Simulation summary

Q: What does HSE06 give for ZnHfO3 (R3c, #161)?
A: The net magnetic moment μ is 0.0 μ_B/atom.

As measured, BiAsO4 (P21/c) has a volume of 13.35 Å³/atom (diffraction).
Q: What does PBE give for BiAsO4 (P3_121, #152)?
A: The atomic volume is 17 Å3/atom.